{"compound": "MoY2Pb3O9", "space_group": "P-3m1, trigonal", "method": "B1WC", "calculated direct band gap [eV]": 3.383}
{"compound": "TaSrNO2", "space_group": "Pmc2_1, orthorhombic", "system": "uniaxially strained by +1% along [010]", "method": "DFT-r2SCAN", "calculated direct band gap [eV]": 1.612, "measured": "unstrained TaSrNO2 (I4/mcm): optical gap = 2.1 eV (powder, diffuse reflectance onset)"}
{"compound": "LiVTe2", "space_group": "P63/mmc", "method": "DFT-HSE06", "calculated direct band gap [eV]": 0.637}
{"compound": "LiBC", "space_group": "P6_3/mmc, hexagonal", "method": "LDA (VWN)", "calculated direct band gap [eV]": 1.324}
{"compound": "AlLaF6", "space_group": "Fm-3m, cubic", "system": "uniaxially strained by +1% along [110]", "method": "DFT (LDA)", "calculated direct band gap [eV]": 6.455}
{"compound": "CuCNS", "space_group": "P6_3mc, hexagonal", "system": "under +1.12% shear between [0001] and [11-20]", "method": "DFT-HSE06", "calculated direct band gap [eV]": 3.555, "mh* (harmonic average over directions) [m_0]": 0.758, "total energy per atom referenced to zero strain [meV atom⁻¹]": 0.071, "tangential stress [GPa]": 0.102, "measured": "CuCNS (rhombohedral beta-CuCNS, R3m): smallest direct gap = 3.84 eV (film, UV-vis absorption)"}
{"compound": "rhombohedral Se", "space_group": "R-3, rhombohedral", "system": "at a pressure of 1.5 GPa", "method": "r2SCAN+D3(BJ)", "calculated direct band gap [eV]": 1.497, "measured": "Se (P3221) at ambient pressure: smallest direct gap = 1.95 eV (at an unstated temperature)"}
{"compound": "YbRbSe2", "space_group": "P6_3/mmc, hexagonal", "system": "lattice parameters set to KYbSe2 values", "method": "DFT-HSE06", "remark": "4f levels left out", "calculated direct band gap [eV]": 3.679}
{"compound": "SnHf2S5Se", "space_group": "P3m1, trigonal", "method": "r2SCANh", "calculated direct band gap [eV]": 2.311}
{"compound": "ZnBa3O4", "space_group": "Amm2, orthorhombic", "method": "DFT-HSE06", "calculated direct band gap [eV]": 3.156, "median optical transition energy [eV]": 9.397}
{"compound": "AlAgS2", "space_group": "P3m1, trigonal", "system": "under +3% shear between [1-100] and [0001]", "method": "DD-RSH-CAM", "calculated direct band gap [eV]": 3.043, "measured": "unstrained AlAgS2 (chalcopyrite, I-42d): band gap = 3.13 eV"}
{"compound": "SrAu2GeS2Se2", "space_group": "P21212", "method": "DFT-HSE06", "calculated direct band gap [eV]": 2.041}
{"compound": "GaSc5N6", "space_group": "P4/mmm, tetragonal", "method": "DFT-r2SCAN", "calculated direct band gap [eV]": 0.489}
{"compound": "C2H9N5O7", "space_group": "P-1, triclinic", "method": "HSE06+D3(BJ)", "calculated direct band gap [eV]": 3.047}
{"compound": "InLi2RbF6", "space_group": "R-3, rhombohedral", "method": "DFT-r2SCAN", "calculated direct band gap [eV]": 6.499}
{"compound": "C4H4GaI3N2", "space_group": "P-1, triclinic", "system": "at a pressure of 2 GPa", "method": "HSE06+D3(BJ)", "calculated direct band gap [eV]": 3.216}
{"compound": "C20H14S2", "space_group": "P2_1/c, monoclinic", "system": "at a pressure of 2 GPa", "method": "r2SCAN+D3(BJ)", "calculated direct band gap [eV]": 0.983}
{"compound": "HfGeO4", "space_group": "Cmmm, orthorhombic", "method": "DFT-HSE06", "calculated direct band gap [eV]": 3.422, "modulus of rigidity (Hill average) [GPa]": 126.7, "VRH-averaged elastic modulus E [GPa]": 323.9, "VRH Poisson's ratio": 0.278, "polycrystalline longitudinal sound velocity [km/s]": 7.162, "polycrystalline transverse sound velocity [km/s]": 3.969}
{"compound": "Sn2HgZnCu4Se6Te2", "space_group": "Cm, monoclinic", "system": "+3% strain along the [010] axis, no transverse cell relaxation", "method": "HSE03", "calculated direct band gap [eV]": 0.198}
{"compound": "Cd8SSe7", "space_group": "P3m1", "method": "WC", "calculated direct band gap [eV]": 0.464}
{"compound": "SnGa2Te", "space_group": "I-42d, tetragonal", "system": "uniaxially strained by +1.5% along [100]", "method": "DFT-HSE06", "calculated direct band gap [eV]": 0.539}
{"compound": "Ag2SiSe3", "space_group": "Cc, monoclinic", "method": "PBEsol+D3(BJ)", "calculated direct band gap [eV]": 1.151}
{"compound": "Mg5S3Se2", "space_group": "Immm", "method": "GW (G₀W₀@PBE)", "calculated direct band gap [eV]": 3.201}
{"compound": "Pd2CeMgP2", "space_group": "P-3m1, trigonal", "method": "DFT-HSE06", "calculated direct band gap [eV]": 0.686, "mh* (harmonic average over directions) [m_0]": 0.916}
{"compound": "Y3InAlN5", "space_group": "R3m", "method": "DFT-r2SCAN", "calculated direct band gap [eV]": 1.862}
{"compound": "C12H8AgN5Te3", "space_group": "C2", "method": "DD-r2SCANH", "calculated direct band gap [eV]": 1.778}
{"compound": "Ge2SeTe", "system": "sheet", "method": "WC", "calculated direct band gap [eV]": 0.718}
{"compound": "PdNa2I6", "space_group": "R-3, rhombohedral", "method": "HSE06+D3(BJ)", "calculated direct band gap [eV]": 1.322, "mh* (harmonic average over directions) [m_0]": 0.466}
{"compound": "Cs2AuRhF6", "space_group": "Fm-3m", "system": "on the lattice of Cs2AgRhF6", "method": "DFT-HSE06", "calculated direct band gap [eV]": 2.922, "median optical transition energy [eV]": 12.21}
{"compound": "MoNb2O8", "space_group": "Cmm2, orthorhombic", "system": "uniaxially strained by -3.6% along [010]", "method": "DFT-HSE06", "calculated direct band gap [eV]": 3.230, "total energy per atom referenced to zero strain [meV atom⁻¹]": 17.61, "stress along the uniaxial loading direction (positive for tension) [GPa]": -10.93}
{"compound": "NbAg2LiSe4", "space_group": "P-42m, tetragonal", "method": "DFT-HSE06", "calculated direct band gap [eV]": 2.195, "mh* (harmonic average over directions) [m_0]": 0.691}
{"compound": "ZnMg4Te5", "space_group": "R-3m, rhombohedral", "method": "DFT-HSE06", "calculated direct band gap [eV]": 0.904}